At the PBE+D3(BJ) level, indium(III) phosphide shows a volume of 26 Å³ per atom. When it is measured, the volume is 25.27 Å³/atom (diffraction).
According to DFT (PBEsol), Lu substituting for Ca in CaAgGaSb2 (space group P3m1) (1 in 6) has a density of states within about 0.4 eV of the Fermi level of 0.302 states/eV per atom.